Computed values

| compound | space group | case | experiment | functional | remark | calculated band gap [eV] |
|---|---|---|---|---|---|---|
| ScNiBi2 | P4/nmm | on the lattice of GdNiBi2 | - | r2SCAN | - | 0.0 |
| Ni5CdP | P4/mmm | - | - | HSE12s+SOC | - | 0.0 |
| barium aluminum oxide Ba2Al2O5 | P4/mmm | - | - | DD-PBE0 | - | 3.3 |
| intermetallic BaAuBi | P6_3/mmc | - | - | SCAN | - | 0.0 |
| KMgAsO4 | I-4 | - | - | r2SCAN | - | 4.7 |
| strontium lanthanum copper sulfide SrLaCuS3 | Cmcm | +0.8% uniaxial strain parallel to [010] | unstrained SrLaCuS3 (alloy, Pnma): band gap 1.86 eV (diffuse reflectance) | optB88-vdW | - | 1.4 |
| ZrB12 (zirconium dodecaboride) | Fm-3m | +2% equibiaxial strain in (001), other strain components zero | unstrained ZrB12 (Fm-3m): band gap 0 eV (a metal, no gap) | HSE06 | - | 0.0 |
| CH3BCl5NSi | P2_1/m | - | - | B3LYP | - | 6.7 |
| intermetallic Sc6Ru3Rh2 | Immm | - | - | TM | - | 0.0 |
| barium lanthanum ruthenium oxide BaLaRu2O6 | P4/mmm | - | - | PBEsol | - | 0.0 |
| intermetallic SrPtCuGa2 | P4/nmm | - | - | HSE06 | - | 0.0 |
| niobium iron arsenide NbFeAs | P-62m | - | - | HSE06 | not the ground state | 0.0 |
| gold tin antimonide Au2SnSb2 | R-3m | - | - | MS1 | - | 0.0 |
| intermetallic Ir3Fe3Cu2 | Cmmm | -1.2% isotropic strain within the (001) plane | - | PBEsol+DMFT | - | 0.0 |
| vanadium titanium rhenium sulfide V2TiReS8 | Pmm2 | Pmm2 site ordering, fraction of unlike pairs = 0% | - | r²SCAN+D3(BJ) | - | 0.0 |
| La2STeH2 | P-3m1 | +3% strain along [1-100], no Poisson relaxation | - | evGW0@r²SCAN | - | 3.1 |